DFT results

compound; space group; system; method; remark; result; measured
rock-salt NiO; -; -; HSE06+D3; D3 may have made this false; lattice constant a 4.154 Å; a = 4.173 Å (NaCl type (B1))
TiN; -; -; r²SCAN0; perhaps far from converged in the k-mesh; Debye temperature 982 K; Debye temperature = 636 K (B1, calorimetric, computed per mole of metal atoms only, low-temperature specific heat)
double perovskite Sr₂AlNbO₆; -; -; r2SCAN; -; volume 11.8 Å³/atom; -
LiV₃O₈; #11; -; r²SCAN0; -; "lattice constant a 6.644 Å; lattice constant b 3.526 Å; lattice constant c 11.661 Å; cell angle β 104.97 degrees"; -
BaMnF4; Cmc21; -; LAK; -; "elastic constant C33 72.4 GPa; elastic constant C44 22.0 GPa; elastic constant C66 24.3 GPa"; -
ZnSeO₃; #61; -; revPBE; it relaxed far from the starting structure; volume 17.2 Å³/atom; volume = 13.40 Å³/atom (diffraction)
SbF₃; #40; -; PBEsol; -; formation energy -2.31 eV/atom; formation enthalpy = -915.5 kJ/mol, or -2.372 eV/atom (orthorhombic, 298 K)
hexagonal VB₂; -; -; AM05; -; "elastic constant C33 521 GPa; elastic constant C44 252 GPa; elastic constant C66 297 GPa"; -
CsNbB₂O₆; #31; -; PBEsol; -; formation energy -2.57 eV/atom; -
RhSb3; Im-3; -; r²SCAN, at 300 K with vibrations; -; volume 25.4 Å³/atom; volume = 24.59 Å³/atom (diffraction)
HgCl₂; #62; -; PBEsol; it relaxed far from the starting structure; volume 28.1 Å³/atom; volume = 27.37 Å³/atom (diffraction)
cubic KNbO₃; -; -; HSE06; -; "elastic constant C33 436 GPa; elastic constant C44 106 GPa; elastic constant C66 106 GPa"; C44 = 90 GPa (cubic perovskite)
MnSiO₃ clinopyroxene; -; -; revPBE+D3; D3 may have made this false; computed least direct gap 2.10 eV; -
YNiGe₃; #65; -; r2SCAN; -; "longitudinal speed of sound 5.39 km/s; transverse speed of sound 3.17 km/s; Debye temperature 398 K"; Debye temperature = 236 K (from the heat capacity, on a single crystal)
HfRh; Pm-3m; -; HSE06; -; formation energy -0.98 eV/atom; formation enthalpy = -191.6 kJ/mol, or -0.9929 eV/atom (experimental value quoted from Topor and Kleppa)
C15 ZrMo2; Fd-3m; -; HSE06; -; formation energy -0.12 eV/atom; formation enthalpy = -17.4 kJ/mol (powder, high-temperature direct synthesis calorimetry)
LiZnN; F-43m; -; r2SCAN; -; lattice constant a 4.863 Å; a = 4.88 Å (antifluorite type)
Au; -; -; vdW-DF-cx; -; "longitudinal speed of sound 3.25 km/s; transverse speed of sound 1.11 km/s; Debye temperature 145 K"; longitudinal speed of sound = 3.24 km/s (polycrystal, 295 K), transverse speed of sound = 1.2 km/s (polycrystal, 295 K), Debye temperature = 170 K (fcc)
empressite (AgTe); -; cell and ions relaxed in r2SCAN+rVV10; r²SCAN0; -; computed band gap 1.59 eV; band gap = 0.73 eV (orthorhombic)
YNiSi₃; #65; -; BLYP; -; volume 17.2 Å³/atom; YNiSi3 (Amm2): volume = 16.59 Å³/atom (diffraction)
LaRhO3; Pnma; -; r²SCAN0; -; "lattice constant a 5.662 Å; lattice constant b 7.864 Å; lattice constant c 5.514 Å"; a = 5.7, b = 7.897, c = 5.524 Å (294 K, diffraction, on the paper's own axes)
rock-salt MnO; #225; -; vdW-DF2; -; formation energy -1.58 eV/atom; formation enthalpy = -385.1 kJ/mol (cubic, 298 K)
cubic RbBH₄; #216; -; LAK; -; bulk modulus 17 GPa; RbBH4 (Fm-3m): bulk modulus = 14.5 GPa
chalcopyrite ZnSnP2; I-42d; -; PBE0; -; static dielectric constant 11.6; static permittivity = 10 (chalcopyrite, 300 K)